Simulation summary

Within PBE+D3(BJ), trigonal Hf$_3$S$_3$Te$_2$Se (P31m, no. 157) (under uniaxial strain of -1% in the [11$\bar{2}$0] direction) is found to have a volume per atom of 24.4 Å3/atom.

Within optB88-vdW, α-silicon nitride (pressure: 1.5 GPa) is found to have a computed band gap E$_g$ of 4.77 eV. Measurements on Si3N4 (P31c) at ambient pressure find an optical gap of 5.6 eV (powder, diffuse reflectance edge).